DFT results

Formula	Symmetry	System	Functional	Remark	Result	observed
rhombohedral Sb	R-3m	+1% biaxial strain in the (11-20) plane	r2SCAN	-	lattice constant a 4.367 Å; lattice constant c 11.74 Å; density 6.308 g/cm³; mean distance to the nearest neighbour 2.921 Å; shortest distance from Sb to its first shell of neighbours 2.921 Å; longest distance from Sb to its first shell of neighbours 2.934 Å	unstrained Sb (A7, R-3m): density = 6.62 g/cm³; unstrained Sb (R-3m): a = 4.308, c = 11.274 Å
La2ScGe2	Immm	-	HSE06	-	density of states within about 0.2 eV of the Fermi level 0.622 states/eV per atom	-
NaGeSb	P63mc	biaxial ε∥ = -1%, (0001) plane	PBEsol	-	volume 27 Å³ per atom	-
Sr2CuZn	R3m	-	OFR2	-	density of states within about 0.2 eV of the Fermi level 0.698 states/eV per atom; mean Fermi velocity 4.888 10⁵ m/s	-
Hg2Br3I	Cm	1 GPa	HSE06+D3	-	volume 33 Å³ per atom	-
GaAl4N5	I4/m	-	SevenNet-l3i5 (machine-learned potential)	-	energy of formation -1.0 eV per atom	-
CuPt-ordered Ga2AsP	-	-	PBEsol+D3(BJ)	-	theoretical smallest direct gap 0.931 eV	GaP0.5As0.5 (alloy, F-43m): smallest direct gap = 2.04 eV (polycrystal, 1e+17 carriers per cm³, 300 K, electroreflectance)
Bi2Te2Se	P21/m	-	r2SCAN+D3(BJ)	doubtful: it includes the strain energy of another functional's geometry	energy of formation -0.2 eV per atom	Bi2Te2Se (R-3m): formation enthalpy = -112 kJ/mol